| Compound | Symmetry | Case | Theory | Remark | Result | experiment |
|---|---|---|---|---|---|---|
| ordered W<sub>0.5</sub>Mo<sub>0.5</sub>(010) | No. 74 | 6.7 Å thin film | GGA-PBEsol | - | average nearest-neighbor distance ⟨d<sub>NN</sub>⟩ 2.666 Å; extent of the slab's atomic coordinates along the surface normal 4.315 Å; minimum interatomic distance 2.662 Å | - |
| MoSi<sub>3</sub>C<sub>4</sub> | No. 156 | neutral Si monovacancy (V<sub>Si</sub>) (site 3 of 3), periodic cell with 32 atoms | r²SCAN | - | electronic density of states near the Fermi level (within about 0.4 eV) 0.256 states/eV per atom | - |
| ordered In<sub>0.5</sub>Ga<sub>1.5</sub>O<sub>3</sub> | No. 146 | neutral O monovacancy (V<sub>O</sub>) (site 2 of 2), periodic cell with 40 atoms | GGA-PBE | - | avg. 1NN radial relaxation around the defect (+ outward, − inward) -0.069 Å; greatest distance moved by any host atom 0.502 Å | - |
| ZnPdSrSi<sub>2</sub> | No. 119 | - | GGA-PBE | - | volume per atom 19 Å³/atom | - |
| Al3PSb2 | Cm | Sn substituting for P, 1 in 5 | GGA-PBEsol | doubtful | substitutional energy 1.9 eV | - |
| trigonal Se | P3121 | neutral Se vacancy, under +3% of biaxial strain in the (0001) plane, 27-atom cell, from the pure elements | rVV10 | doubtful | ΔE<sub>f</sub> 1.2 eV | - |
| SnGeSi<sub>2</sub>O<sub>8</sub> | No. 1 | - | RPBE | - | CBM effective mass 0.61 m_0 | - |
| ordered Zr<sub>0.5</sub>Ti<sub>0.5</sub>S<sub>3</sub> | No. 6 | - | PBE+D3(BJ) | - | bulk modulus K 44 GPa | - |
| Ga2AlN3 | Cm | neutral Cu interstitial, 36-atom cell, from the pure elements | r²SCAN+D4 | doubtful: it includes the strain energy of another functional's geometry | ΔE<sub>f</sub> 6.5 eV | - |
| ordered In<sub>0.5</sub>Ga<sub>0.5</sub>N | No. 8 | N-site P (P<sub>N</sub>) (site 6 of 6), 1 of 18 replaced | GGA-PBE | - | substitutional energy 1.1 eV | - |
| NiAs-type chromium antimonide(10-10) | No. 194 | 7.0 Å thin film | PET-OMat-S (machine-learned potential) | - | surface formation energy 0.9 J/m2 | - |
| lithium peroxide | No. 189 | neutral O monovacancy (V<sub>O</sub>) (site 1 of 2), periodic cell with 36 atoms | GGA-PBEsol | - | avg. 1NN radial relaxation around the defect (+ outward, − inward) -0.053 Å; greatest distance moved by any host atom 0.397 Å | - |
| AlBN<sub>2</sub> | No. 156 | - | r²SCAN | - | volume per atom 8 Å³/atom | - |
| B2 FeCo | No. 221 | - | GGA-PBEsol | - | net magnetic moment μ 2.2 μB per atom | saturation moment per atom = 2.35 μB (CsCl type (B2), atomically ordered) |
| Zn<sub>2</sub>CaAsSb | No. 156 | - | WC | - | electronic density of states near the Fermi level (within about 0.4 eV) 0.042 states/eV per atom | - |
| Al4P3As | Amm2 | neutral P vacancy (site 1 of 2), 32-atom cell | r²SCAN | - | avg. 1NN radial relaxation around the defect (+ outward, − inward) -0.132 Å; greatest distance moved by any host atom 0.603 Å | - |
| 2H-cadmium iodide | No. 164 | - | PBEsol+D3(BJ) | - | E<sub>f</sub> -1.0 eV/atom | formation enthalpy = -48 kcal/mol, or -0.694 eV/atom (CdI2 type, 298 K) |
| Al<sub>2</sub>LuY<sub>3</sub>O<sub>9</sub> | No. 157 | - | r²SCAN | - | E<sub>f</sub> -3.6 eV/atom | - |
| ferroelectric lithium tantalate(11-20) | - | 10.3 Å thin film | GGA-PBEsol | - | surface formation energy 1.3 J/m2 | - |
| trigonal tellurium(0001) | No. 152 | 15.9 Å thin film | r²SCAN+D4 | - | work function 4.8 eV | Te (P3121): work function = 4.7 eV (polycrystal, preferred literature value) |
| potassium tungstate | No. 12 | neutral W monovacancy (V<sub>W</sub>), 28-site supercell, all Δμ = 0 relative to the elemental phases | r²SCAN | doubtful | ΔE<sub>f</sub> 16.7 eV | - |
| ordered Mg<sub>0.5</sub>Zn<sub>0.5</sub>O(110) | No. 123 | 8.4 Å thin film | HSE06@PBE | - | computed band gap 3.1 eV | Mg0.5Zn0.5O (alloy, P63mc): band gap = 4.5 eV (film) |
| SiGe2C2 | Cm | - | GGA-PBEsol | - | electronic density of states near the Fermi level (within about 0.4 eV) 0.125 states/eV per atom | - |
| Ta3WN4 | P-6m2 | V substituting for Ta (site 2 of 2), 1 in 12 | r²SCAN | - | electronic density of states near the Fermi level (within about 0.4 eV) 0.262 states/eV per atom | - |